formula  space group  theory  remark  result  measured
CoKO2  Pna21, no. 33  r2SCAN+U  -  volume per atom 15.3 Å^3/atom  CoKO2 (P4/nmm): volume 14.36 Å³/atom (diffraction)
TlBH4  F-43m, no. 216  AFQMC on cohesion (against r2SCAN)  -  change in cohesive energy on going from DFT to auxiliary-field QMC 0.02 eV/atom  -
BaPS3  P21/c, no. 14  DFT-PBE  -  computed direct gap Eg^dir 3.06 eV  band gap 4.3 eV (powder, 295 K, UV-vis diffuse reflectance)
Bi4GeTe7  P-3m1, no. 164  vdW-DF-cx  -  volume per atom 32.5 Å^3/atom  -
ICl  P21/c, no. 14  r2SCAN+D4  -  magnetic moment per atom 0.00 μ_B/atom  -
CrVB4  P6/mmm, no. 191  DFT (r2SCAN)  -  maximum magnetic moment on an individual atom 2.26 Bohr magnetons; saturation magnetisation μ_0M_s 0.00 T; unsigned degree of spin polarisation at EF 0.0 %; energy advantage of parallel spin alignment over the best alternative arrangement -17 meV per magnetic atom  -
ordered Mg0.5Zn0.5TiO3  R3, no. 146  DFT (r2SCAN)  -  magnetic moment per atom 0.00 μ_B/atom  -
tetragonal VNdO4  -  DFT (r2SCAN)  4f moments left out  magnetic moment per atom 0.00 μ_B/atom  -